{"formula": "Co₃Ag", "sg": "Pmmm, no. 47", "case": "(001)-plane biaxial strain: +3%, cell clamped out of plane", "xc": "PET-OMat-S (machine-learned potential)", "energy relative to the unstrained cell [meV/atom]": 23.86, "mean in-plane stress, positive in tension [GPa]": 9.373}
{"formula": "Fe₃NiP", "sg": "Pm3̄m, no. 221", "xc": "LDA", "remark": "doubtful", "volume [Å³/atom]": 13}
{"formula": "SiSn", "sg": "P63mc", "xc": "GFN1-xTB (tight binding)", "bulk modulus [GPa]": 63}
{"formula": "MoP", "sg": "P-6m2", "case": "-3% biaxial strain in the (0001) plane, other dimensions held", "expt.": "unstrained MoP (P-6m2): band gap = 0 eV (a metal, no gap)", "xc": "PBEsol", "calculated band gap [eV]": 0.0}
{"formula": "PtNi₆CuAl₈", "sg": "Pmmm, no. 47", "xc": "LDA", "energy of formation [eV/atom]": -0.7}
{"formula": "silver(II) oxide", "sg": "P4₂/mmc, no. 131", "case": "ε_biax = -0.75% in the (001) plane", "xc": "r2SCAN", "lowest optical phonon at the zone centre (negative if imaginary) [cm⁻¹]": 114.4}
{"formula": "aluminum nitride", "sg": "P6̄m2, no. 187", "case": "relaxed from P6̄m2", "expt.": "AlN (hexagonal, P63mc): formation enthalpy = -318 kJ/mol (298 K)", "xc": "PET-MAD-S 1.6 (machine-learned potential)", "remark": "doubtful: it includes the strain energy of another functional's geometry", "energy of formation [eV/atom]": -1.1}
{"formula": "La₂FeGaO₆", "sg": "P4/mmm, no. 123", "xc": "r2SCAN", "remark": "doubtful", "net moment [μB/atom]": 0.5}
{"formula": "CSi₃", "sg": "P4̄m2, no. 115", "xc": "GFN1-xTB (tight binding)", "shear modulus (Hill average) [GPa]": 67.28, "Young's modulus (Hill average) [GPa]": 171.9, "elastic constant C11 [GPa]": 221.2, "elastic constant C12 [GPa]": 73.89, "elastic constant C13 [GPa]": 94.65, "elastic constant C33 [GPa]": 192.3}
{"formula": "ordered Si₀.₁Ge₀.₉", "sg": "Imm2, no. 44", "xc": "PET-OMat-S (machine-learned potential)", "lowest optical phonon at the zone centre (negative if imaginary) [cm⁻¹]": 65.94}
{"formula": "TaVN", "sg": "P4/nmm, no. 129", "xc": "PBEsol", "lowest optical phonon at the zone centre (negative if imaginary) [cm⁻¹]": 108.9}
{"formula": "Li₄MnSb₂", "sg": "I4/mcm, no. 140", "xc": "PBE", "lattice constant a [Å]": 10.81, "lattice constant c [Å]": 4.774}